{"compound": "Heusler MnCo2Si", "system": "+3% equibiaxial strain in (110)", "method": "SCAN", "net magnetic moment [μB/atom]": 1.3, "experiment": "unstrained MnCo2Si (L2_1 full Heusler, Fm-3m): saturation moment per atom 1.248 μB (100 K, SQUID magnetometry)"}
{"compound": "CdZn2HgSe3Te", "space_group": "Cm", "method": "hybrid DFT (HSE06)", "formation energy [eV/atom]": -0.6}
{"compound": "thallium tantalum fluoride TlTaF6", "space_group": "Fm-3m", "method": "DFT (PBEsol)", "mean electronic relative permittivity": 1.996, "long-wavelength refractive index (mean over directions)": 1.413, "birefringence (extraordinary less ordinary index)": 0.000}
{"compound": "Nb4B2SnO", "space_group": "P-6m2", "method": "hybrid DFT (HSE06)", "lowest optical phonon at the zone centre (negative if imaginary) [cm⁻¹]": 61.46}
{"compound": "indium nickel fluoride InNiF6", "space_group": "R-3", "system": "[0001] axis strained uniaxially by -1.5%", "method": "DFT (r2SCAN)", "lowest optical phonon at the zone centre (negative if imaginary) [cm⁻¹]": 138.8}
{"compound": "Ti2Rh", "space_group": "I4/mmm", "system": "-3.6% biaxial strain in the (001) plane, other dimensions held", "method": "DFT (PBEsol)", "lowest optical phonon at the zone centre (negative if imaginary) [cm⁻¹]": 204.0}
{"compound": "sodium yttrium bismuth oxide Na2YBiO4", "space_group": "P2/m", "method": "DFT (r2SCAN)", "shortest distance from Bi to its first shell of neighbours [Å]": 2.390, "longest distance from Bi to its first shell of neighbours [Å]": 2.395}
{"compound": "copper mercury titanium telluride Cu2HgTiTe4", "space_group": "I-42m", "method": "BEEF-vdW", "volume [Å³/atom]": 31}
{"compound": "MgTiCuIn", "space_group": "P4mm", "method": "vdW-DF", "volume [Å³/atom]": 19}
{"compound": "Sc-Pt-Ga compound ScPtGa", "space_group": "P-6m2", "method": "DFT-LDA", "volume [Å³/atom]": 16}
{"compound": "Ba2GaO3Br", "space_group": "P4/nmm", "method": "hybrid DFT (HSE06)", "computed band gap [eV]": 3.3}
{"compound": "Ba2Ra4As3I3", "space_group": "P-1", "method": "hybrid DFT (HSE06)", "mean distance from Ba to its 3 nearest neighbours [Å]": 3.277}
{"compound": "Li2MgCl2Br2", "space_group": "Cmmm", "method": "DFT (PBEsol)", "static dielectric constant": 11}
{"compound": "Ca2Bi2AlBO8", "space_group": "Cm", "method": "DFT (r2SCAN)", "mean electronic relative permittivity": 4.006, "long-wavelength refractive index (mean over directions)": 2.002}
{"compound": "half-Heusler TiPdGe", "method": "r2SCAN+SOC", "volume [Å³/atom]": 17, "experiment": "TiPdGe (P-62m): volume 15.52 Å³/atom (293 K, diffraction)"}
{"compound": "Be-Ir-Tl compound Be4IrTl", "space_group": "F-43m", "method": "PET-OMAD-S (machine-learned potential)", "formation energy [eV/atom]": 0.0}
{"compound": "rhombohedral BaTiO3", "space_group": "R3m", "method": "r2SCANh", "computed band gap [eV]": 3.7, "experiment": "BaTiO3 (P4mm): band gap 3.3 eV (n-type)"}
{"compound": "InAl3P3As", "space_group": "Pmm2", "system": "+0.75% equibiaxial strain in (001)", "method": "DFT (r2SCAN)", "volume [Å³/atom]": 22}
{"compound": "LaCoBN", "space_group": "P4/nmm", "method": "DFT-LDA", "volume [Å³/atom]": 12}
{"compound": "scandium aluminum gallium nitride Sc2AlGaN4", "space_group": "R3m", "method": "PET-OMat-S (machine-learned potential)", "shear modulus (Hill average) [GPa]": 123.7, "Young's modulus (Hill average) [GPa]": 308.4, "elastic constant C11 [GPa]": 404.8, "elastic constant C12 [GPa]": 120.1, "elastic constant C13 [GPa]": 82.59, "elastic constant C33 [GPa]": 445.7}
{"compound": "Sc2In2YN5", "space_group": "R3m", "method": "hybrid DFT (HSE06)", "formation energy [eV/atom]": -1.1}
{"compound": "strontium ruthenium nitride Sr2RuN2", "space_group": "I4/mmm", "method": "DFT (PBEsol)", "elastic constant C44 [GPa]": 30.83, "Poisson's ratio (Hill average)": 0.291, "longitudinal speed of sound in a polycrystal [km/s]": 4.714, "transverse speed of sound in a polycrystal [km/s]": 2.557, "elastic Debye temperature [K]": 320.6}
{"compound": "Cu-Pt-Ag compound CuPtAg4", "space_group": "C2/m", "method": "hybrid DFT (HSE06)", "volume [Å³/atom]": 16}
{"compound": "Au2ZnSnS3Se", "space_group": "P1", "method": "DFT (PBEsol)", "formation energy [eV/atom]": -0.3}